Calculated properties

crystal & symmetry & system & theory & result & experimental value \\
\hline
orthorhombic TiSb$_{2}$O$_{5}$ & Pbcn, #60 & - & r2SCAN with independent particles and HSE06's gap & electronic permittivity by independent particles 5.80; spread of the onset of absorption between polarisations 0.39 eV; limiting solar efficiency of a film 500 nm thick 20.1 %; absorption coefficient at 589 nm 1.77 per μm & - \\
monoclinic antimony phosphate & P2$_{1}$/m, #11 & - & r2SCAN+rVV10 with independent particles and HSE06's gap & electronic permittivity by independent particles 3.45; Abbe number 37.5; spread of the onset of absorption between polarisations 0.09 eV; absorption coefficient at 589 nm 0.00 per μm & - \\
rhombohedral BaSbO$_{3}$ & R-3, #148 & - & r2SCAN with independent particles and G0W0's gap & electronic permittivity by independent particles 5.33; spread of the onset of absorption between polarisations 0.00 eV; limiting solar efficiency of a film 500 nm thick 2.4 %; absorption coefficient at 285 nm 8.90 per μm & - \\
claudetite II (arsenic trioxide) & - & - & r2SCAN with independent particles and G0W0's gap & electronic permittivity by independent particles 3.35; Abbe number 40.2; spread of the onset of absorption between polarisations 0.08 eV; absorption coefficient at 230 nm 0.00 per μm & - \\
monoclinic tin selenohypodiphosphate & P2$_{1}$/c, #14 & - & r2SCAN+rVV10 with independent particles and HSE06's gap & electronic permittivity by independent particles 9.91; spread of the onset of absorption between polarisations 0.35 eV; limiting solar efficiency of a film 500 nm thick 19.3 %; absorption coefficient at 589 nm 1.84 per μm & - \\
CdSiSe2S & P42/mnm & - & r2SCAN with independent particles and HSE06's gap & electronic permittivity by independent particles 4.99; Abbe number 14.6; spread of the onset of absorption between polarisations 0.02 eV; limiting solar efficiency of a film 500 nm thick 1.1 %; absorption coefficient at 589 nm 0.00 per μm & - \\
orthorhombic antimony selenobromide & Pnma, #62 & - & an independent-particle absorption spectrum (r2SCAN+D4, shifted to HSE06's gap) & electronic permittivity by independent particles 8.66; long-wave birefringence by independent particles 0.407; long-wave refractive index by independent particles 2.94; calculated height of the onset of absorption above the band gap 0.35 eV & - \\
orthorhombic YCuMgS$_{3}$ & Cmcm, #63 & - & an independent-particle absorption spectrum (r2SCAN, shifted to HSE06's gap) & electronic permittivity by independent particles 6.89; long-wave birefringence by independent particles 0.087; long-wave refractive index by independent particles 2.62; spread of the onset of absorption between polarisations 0.14 eV; calculated height of the onset of absorption above the band gap 0.59 eV & - \\
tetragonal Sr$_{3}$LaSbTe$_{3}$ & P4/mmm, #123 & - & r2SCAN+rVV10 with independent particles and HSE06's gap & electronic permittivity by independent particles 8.52; spread of the onset of absorption between polarisations 1.11 eV; limiting solar efficiency of a film 500 nm thick 14.2 %; absorption coefficient at 589 nm 10.68 per μm & - \\
triclinic Ca$_{2}$Hg$_{3}$Zn$_{2}$F$_{10}$ & P-1, #2 & - & r2SCAN with independent particles and HSE06's gap & electronic permittivity by independent particles 3.54; spread of the onset of absorption between polarisations 1.30 eV; limiting solar efficiency of a film 500 nm thick 1.8 %; absorption coefficient at 589 nm 0.00 per μm & - \\
monoclinic NbOClF & C2, #5 & - & r2SCAN+rVV10 with independent particles and HSE06's gap & electronic permittivity by independent particles 4.60; limiting solar efficiency of a film 500 nm thick 11.3 %; absorption coefficient at 589 nm 2.31 per μm & - \\
orthorhombic CsF$_{5}$ & Imm2, #44 & - & r2SCAN with independent particles and HSE06's gap & electronic permittivity by independent particles 3.02; Abbe number 13.1; spread of the onset of absorption between polarisations 0.03 eV; absorption coefficient at 589 nm 0.00 per μm & - \\
triclinic Tc$_{4}$O$_{11}$F$_{6}$ & P-1, #2 & - & r2SCAN+rVV10 with independent particles and HSE06's gap & electronic permittivity by independent particles 4.71; Abbe number 13.3; spread of the onset of absorption between polarisations 0.27 eV; limiting solar efficiency of a film 500 nm thick 1.4 %; absorption coefficient at 589 nm 0.00 per μm & - \\
CsGeI3 & Pmn21 & - & r2SCAN+rVV10 with independent particles and r2SCAN+rVV10's gap & electronic permittivity by independent particles 7.34; spread of the onset of absorption between polarisations 0.22 eV & - \\
monoclinic Si$_{2}$P$_{4}$O$_{3}$F$_{2}$ & P2$_{1}$, #4 & - & r2SCAN+rVV10 with independent particles and HSE06's gap & electronic permittivity by independent particles 5.08; spread of the onset of absorption between polarisations 1.78 eV; limiting solar efficiency of a film 500 nm thick 28.8 %; absorption coefficient at 589 nm 7.44 per μm & - \\
K2ZrS3 & Cmc21 & gap: HSE06, wavelength: 589, thickness: 500 & r2SCAN+rVV10 with independent particles and HSE06's gap & electronic permittivity by independent particles 4.42 & - \\
monoclinic KTlTe$_{3}$ & C2/c, #15 & gap: own, wavelength: 2000, thickness: 500 & r2SCAN+rVV10 with independent particles and r2SCAN+rVV10's gap & electronic permittivity by independent particles 16.32 & - \\
rhombohedral AgCuGa$_{2}$O$_{4}$ & R-3m, #166 & - & an independent-particle absorption spectrum (r2SCAN, shifted to HSE06's gap) & electronic permittivity by independent particles 4.68; long-wave birefringence by independent particles 0.142; long-wave refractive index by independent particles 2.16; spread of the onset of absorption between polarisations 0.20 eV; calculated height of the onset of absorption above the band gap 2.30 eV & - \\
monoclinic NaVO$_{2}$F$_{2}$ & P2$_{1}$, #4 & - & an independent-particle absorption spectrum (r2SCAN, shifted to HSE06's gap) & electronic permittivity by independent particles 3.42; Abbe number 19.2; spread of the onset of absorption between polarisations 0.08 eV; calculated height of the onset of absorption above the band gap 0.59 eV & - \\
tetragonal CuGaCl$_{4}$ & P-42c, #112 & - & r2SCAN+rVV10 with independent particles and HSE06's gap & electronic permittivity by independent particles 3.26; Abbe number 32.8; spread of the onset of absorption between polarisations 0.02 eV; absorption coefficient at 589 nm 0.00 per μm & - \\
rhombohedral germanium selenide & - & - & r2SCAN+rVV10 with independent particles and r2SCAN+rVV10's gap & electronic permittivity by independent particles 25.78; spread of the onset of absorption between polarisations 0.10 eV & - \\
orthorhombic tin selenide & Cmc2$_{1}$, #36 & - & r2SCAN+rVV10 with independent particles and HSE06's gap & electronic permittivity by independent particles 15.23; spread of the onset of absorption between polarisations 0.24 eV; limiting solar efficiency of a film 30 nm thick 12.7 %; absorption coefficient at 589 nm 28.15 per μm & SnSe (Pnma): electronic permittivity 16 (single crystal, along c, 295 K, far-infrared reflectance) \\
scrutinyite-type tin dioxide & - & gap: HSE06, wavelength: 589, thickness: 500 & r2SCAN with independent particles and HSE06's gap & electronic permittivity by independent particles 3.83 & SnO2 (rutile, P42/mnm): electronic permittivity 4 \\
Rb2PtCl4F2 & I4/mmm & - & r2SCAN+rVV10 with independent particles and HSE06's gap & electronic permittivity by independent particles 3.26; Abbe number 22.2; spread of the onset of absorption between polarisations 0.47 eV; absorption coefficient at 589 nm 0.00 per μm & - \\
rhombohedral Ca$_{3}$SbAs & R-3, #148 & - & r2SCAN with independent particles and r2SCAN's gap & electronic permittivity by independent particles 7.57; spread of the onset of absorption between polarisations 0.28 eV & - \\
orthorhombic germanium telluride & Pnma, #62 & - & r2SCAN+rVV10 with independent particles and r2SCAN+rVV10's gap & electronic permittivity by independent particles 19.07; spread of the onset of absorption between polarisations 0.09 eV & GeTe (R3m): electronic permittivity 36 (295 K) \\
orthorhombic Mg$_{2}$TiS$_{4}$ & Cmmm, #65 & - & r2SCAN with independent particles and r2SCAN's gap & electronic permittivity by independent particles 8.78; spread of the onset of absorption between polarisations 0.38 eV & - \\
trigonal Na$_{2}$PtI$_{6}$ & P312, #149 & - & r2SCAN+rVV10 with independent particles and r2SCAN+rVV10's gap & electronic permittivity by independent particles 6.43; spread of the onset of absorption between polarisations 0.04 eV & - \\
orthorhombic Li$_{3}$AlAs$_{2}$ & Ibam, #72 & - & an independent-particle absorption spectrum (r2SCAN, shifted to HSE06's gap) & electronic permittivity by independent particles 8.06; long-wave birefringence by independent particles 0.164; long-wave refractive index by independent particles 2.84; spread of the onset of absorption between polarisations 0.14 eV; calculated height of the onset of absorption above the band gap 0.76 eV & - \\
Na2LiSb & P63/mmc & gap: HSE06, wavelength: 760, thickness: 500 & r2SCAN with independent particles and HSE06's gap & electronic permittivity by independent particles 7.15 & - \\
CsSiBr3 & R3m & - & r2SCAN+rVV10 with independent particles and r2SCAN+rVV10's gap & electronic permittivity by independent particles 5.45; spread of the onset of absorption between polarisations 0.16 eV & - \\
orthorhombic Ag$_{3}$I$_{2}$Cl & Imm2, #44 & - & r2SCAN+rVV10 with independent particles and HSE06's gap & electronic permittivity by independent particles 4.37; spread of the onset of absorption between polarisations 0.05 eV; limiting solar efficiency of a film 500 nm thick 12.1 %; absorption coefficient at 589 nm 0.00 per μm & - \\